Computed values

r2SCAN+U gives bismuth ferrite (space group Pc) a computed smallest direct band-gap energy Eg,dir of 2.90 eV.
DFT-HSE06 gives Cs2Ga6Ge3Te14 (space group P-3m1) a computed smallest direct band-gap energy Eg,dir of 1.24 eV and a computed band gap with SOC of 0.98 eV.
DFT-HSE06 predicts that K2Sr3Si8 (space group P-43m) has a computed smallest direct band-gap energy Eg,dir of 1.44 eV and a computed band gap with SOC of 1.44 eV.
DFT-r2SCAN gives GeMoO4 (space group P2/c) a computed smallest direct band-gap energy Eg,dir of 0.30 eV.
DFT-HSE06 predicts that GeTcO4 (space group Cmmm) has a computed smallest direct band-gap energy Eg,dir of 2.73 eV, a density ρ of 6.40 g/cm^3 and an E_compound − E_competing phases of 25 meV atom⁻¹.
DFT-HSE06 gives KTeF5 (space group Pbcm) a computed smallest direct band-gap energy Eg,dir of 7.02 eV.
r2SCANh gives Li3Mo4O5N3 (space group P63mc) a computed smallest direct band-gap energy Eg,dir of 1.81 eV, a density ρ of 6.01 g/cm^3 and an E_compound − E_competing phases of 27 meV atom⁻¹.
r2SCAN+rVV10 predicts that Ga3Br5 (space group Cmcm) has a computed smallest direct band-gap energy Eg,dir of 2.37 eV.
DFT-HSE06 predicts that SrPrTc2O5N (space group I222) (remark: 4f levels left out) has a computed smallest direct band-gap energy Eg,dir of 1.55 eV.
DFT-HSE06 predicts that YZr3O3N3 (space group I2_13) has a computed smallest direct band-gap energy Eg,dir of 3.72 eV and a computed band gap with SOC of 3.40 eV.
r2SCAN+rVV10 predicts that Mg5N2Te2 (space group Imma) has a computed smallest direct band-gap energy Eg,dir of 1.90 eV.
DFT-HSE06 predicts that Cu3Pd(P2O7)2 (space group P1) has a computed smallest direct band-gap energy Eg,dir of 2.99 eV.
DFT-HSE06 predicts that Al2ZrO5 (space group Pbam) has a computed smallest direct band-gap energy Eg,dir of 4.27 eV and a computed band gap with SOC of 4.27 eV.
DFT-HSE06 predicts that BiThPaO6 (space group Imm2) has a computed smallest direct band-gap energy Eg,dir of 3.96 eV.
DFT-HSE06 gives Sc2S3 (space group Fddd) a computed smallest direct band-gap energy Eg,dir of 2.02 eV. When it is measured, the band gap is 2.78 eV.
DFT-r2SCAN gives Nd2Tb4O8(O2) (space group Cm) (remark: 4f levels left out) a computed smallest direct band-gap energy Eg,dir of 4.71 eV.
r2SCAN+U gives AgVF5 (space group C2/c) a computed smallest direct band-gap energy Eg,dir of 0.98 eV.
r2SCAN+U predicts that AlMoO3 (space group P2_1/m) has a computed smallest direct band-gap energy Eg,dir of 3.51 eV.
r2SCAN+U predicts that YNiNbO5 (space group P-1) has a computed smallest direct band-gap energy Eg,dir of 2.56 eV.
DFT-HSE06 predicts that BC2N (space group R3m) has a computed smallest direct band-gap energy Eg,dir of 7.24 eV.
DFT-HSE06 predicts that Zn4B6O13 (space group I-43m) has a computed smallest direct band-gap energy Eg,dir of 5.64 eV. Experimentally, it has a band gap of 5.82 eV (powder, absorption spectroscopy).
DFT-HSE06 predicts that Zn2AuInO4 (space group P-6m2) has a computed smallest direct band-gap energy Eg,dir of 2.39 eV and a computed band gap with SOC of 0.73 eV.
DFT-HSE06 predicts that defect chalcopyrite zinc thiogallate has a computed smallest direct band-gap energy Eg,dir of 3.55 eV.
DFT-r2SCAN gives ScGa2N3 (space group Imm2) a computed smallest direct band-gap energy Eg,dir of 0.98 eV.